First-principles data

- TiPtCu in #129: DFT (r2SCAN) (remark: without LO-TO splitting) highest Γ-point phonon frequency 286 cm-1
- BaSr3O4 in Pm-3m: DFT (PBEsol) lowest optical phonon frequency at Γ (imaginary shown as negative) 82.21 cm-1, orientation-averaged phonon thermal conductivity at 300 K 3.966 W/mK, mean κ_lat of the monoisotopic crystal at T = 300 K 3.972 W/mK
- Hf2WAu in P4/mmm: vdW-DF3-opt2 elastic-constant Debye temperature T_D 234.9 K
- alpha′-CoFe, +2.4% biaxial strain in the (110) plane: hybrid DFT (HSE06) lowest optical phonon frequency at Γ (imaginary shown as negative) 240.1 cm-1
- orthorhombic lanthanum scandate, +0.8% biaxial strain in the (001) plane: DFT (PBEsol) volume per atom 13.2 A^3/atom [experimental value: unstrained LaScO3 (Pnma): volume 13.31 Å³/atom (diffraction)]
- Pb4Cd2Se3STe2 in #8: DFT (r2SCAN) directionally averaged hole effective mass (harmonic mean) 0.502 m₀, highest Γ-point phonon frequency of the simulation cell 182.2 cm-1, enthalpy of mixing ΔH_mix from the P3m1 end members Pb2CdSe2Te and Pb2CdS2Te 3.604 meV per atom
- Mg4TeO3 in #186: DFT (PBEsol) electron effective mass 0.24 m₀
- GaAlAs2 in #11: DFT (r2SCAN) mean distance between the arsenic site and the 4 closest atoms 2.469 angstrom
- LuH2O2Cl in #11: mBJ calculated smallest direct gap 6.891 eV
- MgHgTe2 in #115: vdW-DF-cx (remark: without LO-TO splitting) highest Γ-point phonon frequency 247 cm-1
- Mo2Ni in #140: DFT (PBEsol) bulk modulus 271 GPa
- NiPd5 in #189: DFT (PBEsol) (remark: without LO-TO splitting) highest Γ-point phonon frequency 231 cm-1
- Ca4NBiTe in Cmcm: DFT (PBEsol) volume per atom 25.8 A^3/atom
- Sr2SiS4 in P21/m: DFT (r2SCAN) (remark: without LO-TO splitting) highest Γ-point phonon frequency 545 cm-1
- BaSe3 (barium triselenide) in #113, +3.6% uniaxial strain along [100]: mBJ calculated E_gap 1.47 eV [experimental value: unstrained BaSe3 (P-421m): band gap 1.6 eV (powder, optical absorption edge)]
- r-boron nitride in #160, at 4.5 GPa: rev-vdW-DF2 (remark: without LO-TO splitting) highest Γ-point phonon frequency 1365 cm-1 [experimental value: BN (rhombohedral, ABC stacking, R3m) at ambient pressure: highest zone-centre phonon 1366 cm⁻¹ (powder, Raman spectroscopy)]
- CaZnSiTe4 in #82: DFT (r2SCAN) density 4.409 g/cm³, ⟨d_NN⟩ 2.626 angstrom, unit cell dimension a 7.107 angstrom, unit cell dimension c 9.604 angstrom, mean separation ⟨d⟩ between calcium and its 4 closest neighbors 3.128 angstrom, mean separation ⟨d⟩ between zinc and its 4 closest neighbors 2.630 angstrom
- Ru2Ge in #225: BEEF-vdW ΔE_f 0.26 eV per atom
- BeCN2 in #119, +2% uniaxial strain along [001]: hybrid DFT (HSE06) calculated smallest direct gap 5.251 eV
- RbCuZnSe2 in Cmme: DFT (PBEsol) Hill shear modulus 9.79 GPa, modulus of elasticity (Hill average) 25.78 GPa, highest Γ-point phonon frequency of the simulation cell 312.9 cm-1, isotropic Poisson ratio (VRH) 0.316, longitudinal wave velocity of the polycrystalline aggregate 2.714 km s⁻¹, transverse elastic wave velocity in the polycrystal 1.407 km s⁻¹
- Al4BP5 in #119: DFT (PBEsol) ΔE_f -0.40 eV per atom
- Fe4Cu5 in I4/mmm: DFT (r2SCAN) calculated E_gap 0.00 eV
- Na2Te5 in #12: hybrid DFT (HSE06) calculated smallest direct gap 0.661 eV
- TaVSi in #74: LAK DOS within ~0.2 eV of E_F 0.604 states/eV per atom
- Ta5Mo3 in #229: MACE-MPA-0 (machine-learned potential) volume per atom 17.2 A^3/atom
- In3Ga2Al2Sb7 in I-4m2: HISS lowest optical phonon frequency at Γ (imaginary shown as negative) 35.14 cm-1
- InGa3P2As2 in #156: PET-OMat-S (machine-learned potential) ΔE_f -0.30 eV per atom
- Ta2Al3Sn in Fmmm: hybrid DFT (HSE06) (remark: without LO-TO splitting) highest Γ-point phonon frequency 368 cm-1
- TlGaCl2F4 in #12: r2SCAN+D3(BJ)-ATM static dielectric constant 10.8
- Sr2Ag6Al3Ga in #187: DFT (PBEsol) ΔE_f -0.27 eV per atom
- NbMnIrNi in Pmmm: DFT (r2SCAN) volume per atom 13.8 A^3/atom
- ScGaN2 in R-3m, +1% uniaxial strain along [0001]: DD-RSH-CAM calculated smallest direct gap 4.132 eV